Simulation summary

tetragonal CdHgAs₂P₂ [P4₁] | DFT (r2SCAN) | ΔEf: -0.1 eV/atom
orthorhombic PaSr₂P₃ [Immm] | r2SCAN+rVV10 | ΔEf: -1.4 eV/atom
rhombohedral PtOs₁₅Si₁₆ [R3] | DFT (r2SCAN) | ΔEf: -0.4 eV/atom
rhombohedral RuPbBa₃O₆ [R3̄c] | DFT (r2SCAN) | ΔEf: -2.2 eV/atom
tetragonal HfSiTe [P4/nmm] | r2SCAN+D4 | ΔEf: -0.8 eV/atom
triclinic MgGa(CN₂)₂(OH) [P1] | r2SCANh | ΔEf: -0.7 eV/atom
orthorhombic VSnMgO₃F₃ [Pmn2₁] | DFT (r2SCAN) | ΔEf: -2.9 eV/atom
cubic ZnMg₇O₈ [Fm3̄m] | hybrid DFT (HSE06) | ΔEf: -2.6 eV/atom
cubic Al₃Mg₂O₆ [I4̄3m] | hybrid DFT (HSE06) | ΔEf: -2.8 eV/atom
hexagonal Mn₂Si [P6₃/mmc] | DFT (r2SCAN) | ΔEf: -0.3 eV/atom
cubic Li3Bi [Fm-3m] | r2SCAN+rVV10 | ΔEf: -0.6 eV/atom; vs measured: formation enthalpy -230 kJ/mol (298 K, thermochemical tables)
triclinic AlK₆O₃ [P1̄] | DFT (r2SCAN) | ΔEf: -1.5 eV/atom
tetragonal AgRh₂HfMg₂ [P4/mmm] | DFT (PBEsol) | ΔEf: -0.6 eV/atom
triclinic MnSiP₅ [P1̄] | DFT (r2SCAN) | ΔEf: -0.2 eV/atom
rhombohedral GaBeBO₄ [R3̄] | DFT (r2SCAN) | ΔEf: -2.5 eV/atom
monoclinic NbNa₃O₄ [C2/m] | r2SCAN+rVV10 | ΔEf: -2.5 eV/atom